When ordered ZrSSe0.5Te0.5 (space group P3m1, #156) is calculated with rev-vdW-DF2, the volume per atom is 25.3 Å³/atom.
We ran rVV10 on HOF (space group P212121, #19) (at 3 gigapascals) and found that its volume per atom is 8.2 Å³/atom.
When Y3GeS2 (space group P-3m1, #164) is calculated with HSE06, the volume per atom is 22.7 Å³/atom.
We ran HSE06 on Cd2Pb3S3Se2 (space group Imm2, #44) and found that its volume per atom is 32.9 Å³/atom.
When 4H-Ag (space group P63/mmc) is calculated with GFN1-xTB (tight binding), the volume per atom is 18.9 Å³/atom. Experimentally, Ag (P63/mmc) has a volume of 18.04 Å³/atom (diffraction).
We ran r²SCAN on intermetallic FeIr3 (space group P4/mmm, #123) (+2.4% equibiaxial strain in (110)) and found that its volume per atom is 14.3 Å³/atom.
When ordered W0.5Mo0.5Te1.5Se0.5 (space group Cm, #8) is calculated with rVV10 (remark: doubtful: it relaxed to a cell whose proportions differ from the given one's by over 8%), the volume per atom is 25.2 Å³/atom.
When ZnIn4As4S (space group R3m) is calculated with PBEsol, the volume per atom is 26.6 Å³/atom.
When antiperovskite Y3AlC is calculated with LDA, the volume per atom is 22.1 Å³/atom.
When In5Ga2P7 (space group R3m) is calculated with PBEsol, the volume per atom is 23.9 Å³/atom.
When MgCd2Zn2O5 (space group R3m) (-2% biaxial strain in the (10-10) plane) is calculated with r2SCAN+rVV10, the volume per atom is 13.1 Å³/atom.
When lanthanum sesquioxide (La2O3) (space group C2/m, #12) is calculated with PET-OMat-S+D3(BJ) (machine-learned potential), the volume per atom is 16.2 Å³/atom. Measurements on La2O3 (Ia-3) find a volume of 18.62 Å³/atom (diffraction).
We ran HSE06 on ordered Zn0.5Cd0.25Hg0.25S0.75Se0.25 (space group Amm2, #38) and found that its volume per atom is 23.5 Å³/atom.
We ran MS2 on intermetallic BaSrSn (space group F-43m, #216) and found that its volume per atom is 46.0 Å³/atom.
When intermetallic WNbMo6 (space group Amm2, #38) is calculated with PET-OMAD-S (machine-learned potential), the volume per atom is 15.6 Å³/atom.
When GaAlN2 (space group Pmmn) (at 2 GPa) is calculated with LDA, the volume per atom is 8.7 Å³/atom.
We ran MS2 on Ga2AlN3 (space group I-4m2) and found that its volume per atom is 11.4 Å³/atom.
We ran MACE-MPA-0 (machine-learned potential) on MgCd2SbClI2 (space group Pm, #6) and found that its volume per atom is 39.2 Å³/atom.
We ran PET-MAD-S 1.6 (machine-learned potential) on Ga2At3 (space group I41/amd, #141) (-0.75% equibiaxial strain in (110)) and found that its volume per atom is 37.5 Å³/atom.
When intermetallic MnCu (space group P4/mmm, #123) is calculated with r²SCAN, the volume per atom is 12.9 Å³/atom.
When intermetallic Ag4Zn2Al (space group I4/mmm, #139) is calculated with vdW-DF-cx, the volume per atom is 17.2 Å³/atom.
When sodium bismuth selenide (NaBiSe2) (space group R3m, #160) is calculated with PET-OMAD-S (machine-learned potential), the volume per atom is 27.0 Å³/atom.
We ran PET-OMat-S (machine-learned potential) on strontium manganese cobalt phosphide (SrMnCoP2) (space group I-4m2, #119) and found that its volume per atom is 16.9 Å³/atom.
When NiAs-type aluminium arsenide is calculated with GFN1-xTB (tight binding) (remark: doubtful: it relaxed to a cell whose proportions differ from the given one's by over 8%), the volume per atom is 16.7 Å³/atom. In experiments on AlAs (F-43m), the volume is 22.67 Å³/atom (diffraction).